Computed values

| formula | space group | case | experimental value | method | remark | result |
|---|---|---|---|---|---|---|
| Al1 As3 B1 Ga1 | C2221 | - | - | SCAN | - | formation energy -0.25 eV/atom |
| Fe1 Mn4 | I4/m | under 8 GPa | - | HISS | doubtful: the run may have ended in a false, metastable or unconverged electronic or spin state | density of states within about 0.4 eV of the Fermi level 0.510 states/eV per atom; largest spin moment on one atom 4.444 μB |
| Ca2 N2 Sr1 | P-3m1 | - | - | r2SCAN meta-GGA | - | volume 18.5 Å³/atom |
| Ge1 Ir1 Pt1 Si1 | Pmn21 | - | - | r2SCAN meta-GGA | - | electron-phonon coupling constant λ 0.266; electrons' mean free path at 300 K 12.07 nm |
| CsLiCu2Br4 | I222 | - | - | DFT-LDA | - | mean electronic relative permittivity 3.245; long-wavelength refractive index (mean over directions) 1.801 |
| Al4 P3 Sb1 | Amm2 | under uniaxial strain of -3.6% in the [100] direction, other dimensions fixed | - | DFT-LDA | - | computed band gap 0.00 eV |
| Nb2V3Ni | R-3m | - | - | DFT (PBEsol) | - | density of states within about 0.2 eV of the Fermi level 1.191 states/eV per atom; shear modulus (Hill average) 77.16 GPa; Young's modulus (Hill average) 205.8 GPa; elastic constant C11 299.8 GPa; elastic constant C12 154.8 GPa; elastic constant C13 146.3 GPa |
| hexagonal VB2 | - | +1.5% uniaxial strain parallel to [0001] | - | DFT-LDA | without LO-TO splitting | highest zone-center phonon 969 cm-1 |
| BaMgB2O5 | C2 | -0.5% biaxial strain in the (100) plane | - | HSE06 hybrid DFT | - | lattice constant a 6.394 Å; lattice constant b 9.177 Å; lattice constant c 4.089 Å; density 3.675 g/cm³; mean distance to the nearest neighbour 1.577 Å; shortest distance from Ba to its first shell of neighbours 2.709 Å |
| As1 C2 Sb1 Ta4 | P-6m2 | - | - | DFT (PBEsol) | - | elastic constant C33 359.0 GPa; elastic constant C44 132.0 GPa; Poisson's ratio (Hill average) 0.279; longitudinal speed of sound in a polycrystal 5.220 km/s; transverse speed of sound in a polycrystal 2.889 km/s; elastic Debye temperature 391.2 K |
| VSTe | R-3m | - | - | rVV10 | - | bulk modulus 31 GPa |
| C3 Zn2 | C2/m | - | - | r2SCAN meta-GGA | without LO-TO splitting | highest zone-center phonon 1755 cm-1 |
| Ge1 Mg1 O3 | P21/m | - | Ge1 Mg1 O3 (Pbca): optical gap 5.68 eV (polycrystal, 295 K, diffuse reflectance) | HSE06+D3 | - | computed band gap 5.21 eV |
| B1 Cu1 Ti1 | Cmcm | - | - | BEEF-vdW | - | density of states within about 0.2 eV of the Fermi level 0.371 states/eV per atom |
| Al2 In3 P5 | Imm2 | - | - | GFN1-xTB (tight binding) | - | volume 24.2 Å³/atom |
| H2 Rb2 Te1 | C2/c | - | - | DFT (PBEsol) | doubtful | hole mass (harmonic mean over directions) 2.734 m_e |